DFT results

As₂Se₃ in C2/m / HSE06+D3 / theoretical VBM–CBM gap: 1.1 eV; vs observed: As2Se3 (phase not stated): optical gap 1.78 eV (single crystal, 298 K, photon energy where absorption coefficient is 100 cm-1)
BaMg2SbBi in P3m1, P substituting for Sb, 1 in 9 / DD-RSH-CAM / theoretical largest energy gap near the Fermi level: 1.265 eV / theoretical HOMO-LUMO energy gap ΔE_HL: 1.265 eV
(010)-oriented ordered GaP₀.₈Sb₀.₂ surface in Cm, d_slab = 3.9 Å / PBEsol / E_vac − E_CBM: 3.8 eV
zircon-type LuVO4 in I41/amd, W substituting for Lu, 1 in 6 / HSE06 / theoretical largest energy gap near the Fermi level: 2.156 eV / theoretical HOMO-LUMO energy gap ΔE_HL: 1.456 eV / net μ_spin per cell: 3 μB / highest spin moment of any atom: 1.037 μB; vs observed: undoped LuVO4 (I41/amd): band gap 3.87 eV (luminescence excitation spectra)
CsZnBr₃ in C2/m / HSEsol / theoretical VBM–CBM gap: 4.9 eV
ordered Mo₀.₅W₀.₅Au₂ in Amm2 / r²SCAN / theoretical VBM–CBM gap: 0.0 eV
MoCo2Cu in I4/mmm / SevenNet-l3i5 (machine-learned potential) / mean atomic volume: 12 A^3/atom
Rb₂NaHgF₆ in Fm-3m, In-for-Hg substitution (InHg), 1-in-4 replacement / MACE-MPA-0 (machine-learned potential) / energy of substitution: -6.1 eV
CoCu2Al8 in C2/m, (001) surface, 9.9 Å film / r²SCAN / E_surf: 1.1 J/m^2
Ba2MnO3 in C2/c, Rb substituting for Ba (site 2 of 2), 1 in 8 / PBEsol (remark: not the ground state) / energy of substitution: 1.5 eV
(001)-oriented Hf₂Ta₃ surface in C2/m, d_slab = 14.5 Å / OFR2 / electronic density of states near the Fermi level (within about 0.2 eV): 1.204 states/eV per atom
TiNi9Sb2 in P4/mmm, neutral Ti-on-Ni antisite (site 4 of 4), 48-atom cell / PBEsol / electronic density of states near the Fermi level (within about 0.4 eV): 0.695 states/eV per atom
V2Mo3Cr4 in P-3m1, (10-10) surface, 14.5 Å film / HSE06 / theoretical VBM–CBM gap: 0.0 eV
YbZn2As2 in P-3m1 / HSE06 (remark: doubtful) / theoretical VBM–CBM gap: 0.7 eV
ordered Sr₀.₅Ca₀.₅S in I4₁/amd / PBEsol / one-third of the trace of the high-frequency dielectric tensor: 5.032 / long-wavelength index of refraction (isotropic average): 2.243 / birefringence (n_e − n_o): 0.002
Zr3GaO in Cmcm / HSE06 / electronic density of states near the Fermi level (within about 0.4 eV): 0.410 states/eV per atom
LaAgF₄ in P4/mmm / PET-MAD-S 1.6 (machine-learned potential) / single-crystal elastic constant C44: 15.20 GPa / Poisson's ratio (Hill): 0.349 / aggregate compressional wave velocity V_P: 4.291 km/s / transverse elastic wave velocity in the polycrystal: 2.068 km/s / Θ_D (elastic): 275.7 K
W₂Ru₃Co₃ in P-6m2, neutral Co monovacancy (VCo), 24-atom host supercell, chemical potentials taken from the elemental phases / PBEsol / E_form: 2.7 eV
(10-10)-oriented NaLi₂LaP₂ surface in P-3m1, d_slab = 11.1 Å / MS1 / E_vac − E_VBM: 4.0 eV
TaSe₂ in C2/m / HSE12 / theoretical VBM–CBM gap: 0.0 eV; vs observed: TaSe2 (2H, P63/mmc): band gap 0 eV (a metal, no gap)
IrGe₄ in P3₁21, Re-for-Ge substitution (ReGe) (site 2 of 3), 1-in-24 replacement / HISS / electronic density of states near the Fermi level (within about 0.4 eV): 0.203 states/eV per atom
Na4Lu4Se5S3 in Cm / N12 / conduction-band effective mass: 0.50 m_e
YHBrI in P-6m2, neutral Br vacancy, 32-atom cell / rev-vdW-DF2 / net μ_spin per cell: 1 μB / highest spin moment of any atom: 0.146 μB
Rh₇In in Fm-3m / PBEsol / electronic density of states near the Fermi level (within about 0.4 eV): 1.078 states/eV per atom
TiCr₃CuTe₈ in R3m / HSE06 / mean atomic volume: 26 A^3/atom
SrLaAgSTe₂ in Cmcm / HISS / theoretical VBM–CBM gap: 1.8 eV
Ca3Pt4Si2 in C2/m, As substituting for Si, 1 in 6 / r²SCAN / unit-cell edge length a: 10.60 Å / lattice parameter b: 4.247 Å / lattice parameter c: 8.493 Å / ⟨d_NN⟩ (dopant site, 4-fold coordination): 2.567 Å / atomic volume change ΔΩ/Ω_0: 0.702 %
HCdOF, (010) film, about 11 Å thick (on the ordered crystal's own axes) / PBEsol / unit-cell edge length a: 3.451 Å / lattice parameter b: 4.788 Å / z_max − z_min of the atomic positions: 9.603 Å
Cs2TiF4Cl2 in C2/m, (010) surface, 13.7 Å film / r²SCAN / E_vac − E_CBM: 3.8 eV
MgCd2Se3 in C2/m, (110) surface, 11.2 Å film / mTASK / E_vac − E_CBM: 2.9 eV
(100)-oriented Sr₂CuOsO₆ surface in I4/m, d_slab = 8.0 Å / HSE06 / theoretical VBM–CBM gap: 0.3 eV
TiNi₈ in I4/mmm / MEAM (force field) / mean atomic volume: 11 A^3/atom